DFT results

Mn2Al (I4/mcm, #140); DFT (r2SCAN) (remark: not the ground state; doubtful); DOS near EF (about ±0.2 eV): 1.088 states/eV per atom
MnAlH6 (R-3); DFT (LDA) (remark: doubtful: it includes the strain energy of another functional's geometry); enthalpy of formation: 0.08 eV/atom
RbAu3Si (R3m, #160); optB88-vdW; lowest q = 0 optical phonon frequency ν_opt (minus sign if imaginary): 37.08 cm^-1
CsZnSbBr4Cl2 (C2); SCAN+rVV10; calculated energy band gap: 3.21 eV
HfZr3CN3 (Pm-3m); PET-OMAD-S (machine-learned potential); lowest q = 0 optical phonon frequency ν_opt (minus sign if imaginary): 156.9 cm^-1
AgCu4In (F-43m); DFT (LDA); average volume per atom: 13.4 A^3/atom
Sc3AgGa2 (P4/mmm, #123); HSEsol; DOS near EF (about ±0.2 eV): 0.429 states/eV per atom
CaPtIn5 (P4/mmm, #123); DFT (LDA); enthalpy of formation: -0.47 eV/atom
NiCu2Pt (P4/mmm, #123); PET-OMAD-S (machine-learned potential); elastic modulus C44: 93.67 GPa; isotropic Poisson ratio (VRH): 0.345; aggregate compressional wave velocity VP: 4.633 km/s; S-wave velocity of the polycrystalline material: 2.253 km/s; Debye temperature (elastic): 328.7 K
CaAu2Ag2 (I4/mmm, #139); hybrid DFT (HSE06) (remark: doubtful: it includes the strain energy of another functional's geometry); enthalpy of formation: -0.34 eV/atom
Be3MgCd2Se6 (C2, #5); DFT (PBEsol); bulk modulus B: 63 GPa
cubic perovskite CsMgCl3 (Pm-3m), at 4 GPa; hybrid DFT (HSE06); calculated energy band gap: 6.00 eV; vs experimental value: CsMgCl3 (P63/mmc) at ambient pressure: band gap 8.5 eV